cobalt metal (Fm-3m, no. 225) was studied in SevenNet-0 (machine-learned potential), where its Hill-averaged shear modulus G_H equals 56.42 GPa, its isotropic Young's modulus in the Voigt–Reuss–Hill (VRH) scheme equals 146.7 GPa, its second-order elastic constant C11 equals 168.6 GPa, its second-order elastic constant C12 equals 99.52 GPa and its second-order elastic constant C44 equals 78.39 GPa. Experimentally, Co (Fm-3m) has a Young's modulus of 199.7 GPa (β (fcc), 298 K), a C11 of 225 GPa (298 K), a C12 of 160 GPa (298 K) and a C44 of 92 GPa (298 K). Experimentally, Co (P63/mmc) has a shear modulus of 80 GPa (298 K).
Within PBEsol, V2Al5 (P4/mbm, no. 127) (+0.5% (001) biaxial strain) is found to have a volume per atom of 15.5 Å3/atom.
Within PBE, Li4Au3Cu3Ge2 (Cm, no. 8) is found to have a calculated E_g of 0.00 eV.
ZrSi3O8 (P2/m, no. 10) was studied in SevenNet-0 (machine-learned potential), where its formation enthalpy equals -2.69 eV/atom.
Sr2ZnMnAs3 (C2/m, no. 12) was studied in PBE, where its volume per atom equals 24.7 Å3/atom.
Within SCAN, Ca2HfZrO6 (P4/mmm) is found to have an effective mass of electrons of 0.52 m_0.
Within MACE-MPA-0 (machine-learned potential), CoAgAl2 (P4/mmm, no. 123) (uniaxial strain ∥ [001]: +1%) is found to have an energy relative to the unstrained structure of 0.248 meV atom⁻¹ and an axial stress under uniaxial loading (tensile positive) of 0.568 GPa.
Within r2SCAN, ScFe2 (Fd-3m) is found to have a magnetization M of 1.05 Bohr magnetons per atom. Measurements on ScFe2 (P63/mmc) find a net moment of 0.773 μB/atom (at 4 K, from magnetisation isotherms, on a powder).